Computed values

Compound; Space group; lab value; Functional; Remark; Computed band gap [eV]
LiTbO2; C2/m; -; HSE06; 4f levels left out; 5.84
ZnCo2O4; Fd-3m; ZnCo2O4 (Fd-3m): optical gap 2.26 eV (film, optical transmission); HSE06; -; 4.01